DFT results

We ran PET-OMat-S (machine-learned potential) on hexagonal IrCo$_{7}$ [No. 187] (+3% (0001) biaxial strain) and found that its volume is 12.0 Å³ per atom.
We ran DFT-PBEsol on MgSiSb2O8 [Amm2] and found that its formation energy is -1.58 eV per atom.
We ran rev-vdW-DF2 on PbGeCO [P3m1] (remark: without LO-TO splitting) and found that its highest zone-center phonon frequency is 661 cm⁻¹.
We ran LAK on orthorhombic ordered Sc$_{2}$RuIn$_{0.5}$Al$_{0.5}$ [No. 47] (remark: doubtful: it includes the strain energy of another functional's geometry) and found that its formation energy is -0.64 eV per atom.
When monoclinic ordered Mg$_{0.375}$Zn$_{0.625}$S$_{0.5}$Se$_{0.5}$ [No. 6] (ε_[010] = -0.75%, uniaxial) is calculated with MACE-MPA-0 (machine-learned potential), the volume is 23.1 Å³ per atom.
When 4H-ZnS is calculated with PET-MAD-S 1.6 (machine-learned potential) (remark: without LO-TO splitting), the highest zone-center phonon frequency is 334 cm⁻¹. In experiments on ZnS (F-43m), the highest zone-centre phonon is 278 cm⁻¹ (at 16 K, by Raman scattering).
We ran PBE+U on Li8VO5F [P63] and found that its theoretical gap between filled and empty bands at the mesh's k-points, which can be wider than the band gap (0 if under 0.1 eV) is 2.18 eV.
We ran PBE+D3(BJ) on 2H-WSe$_{2}$ (+4.5% [1-100]/[0001] shear strain) and found that its hole mass (harmonic mean over directions) is 0.826 m_e, its energy relative to the unstrained cell is 2.749 meV/atom and its shear stress is 0.916 GPa. In the lab, WSe2 (1H monolayer, P63/mmc) shows a hole mass of 0.4 m_e (monolayer, doped, scanning SET compressibility).